DFT results

ZrMoSi2C4 in #156, P3m1 order with 10% unlike pairs
functional: DFT-PBEsol
volume: 12 Å³ per atom

InGeSb in #160
functional: DFT (r2SCAN)
lowest optical phonon at the zone centre (negative if imaginary): 39.50 cm⁻¹

W2B (ditungsten boride) in #140, at 3 GPa
functional: HISS+SOC
volume: 12 Å³ per atom
expt.: W2B (I4/mcm) at ambient pressure: volume 12.26 Å³/atom (diffraction)

Ti-Co-Ga-Al compound Ti2Co4GaAl in #123, P4/mmm order with 33% unlike pairs
functional: DFT (r2SCAN)
lattice constant a: 4.170 Å
lattice constant c: 5.582 Å
density: 7.324 g/cm³
mean distance to the nearest neighbour: 2.509 Å

Mg2FeCu3 in R-3m
functional: DFT-PBEsol
remark: not the ground state
volume: 14 Å³ per atom

Fe2Co2Ni in R3m
functional: DFT-PBEsol
volume: 11 Å³ per atom

Ni3Nb2S8 (nickel niobium sulfide) in #164
functional: r²SCAN+rVV10
remark: not the ground state
volume: 20 Å³ per atom

FeCuC5N6O in I4mm, -0.8% biaxial strain in the (110) plane
functional: DFT-PBEsol
largest spin moment on one atom: 0.625 μB
energy relative to the unstrained cell: 1.013 meV/atom
mean in-plane stress, positive in tension: -0.845 GPa

Si4GeSn3 in #156, +1.6% biaxial strain in the (0001) plane
functional: DFT (r2SCAN)
strain normal to the (0001) plane: -0.592 %

kesterite CZGS in #82, -1% uniaxial strain along [110]
functional: DFT (r2SCAN)
volume: 18 Å³ per atom

BaAu2 in P6/mmm
functional: PET-OMat-S (machine-learned potential)
bulk modulus: 44 GPa

SrMg2O3 (strontium magnesium oxide) in #71, on the lattice of BaMg2O3
functional: AM05
hole mass (harmonic mean over directions): 0.875 m_e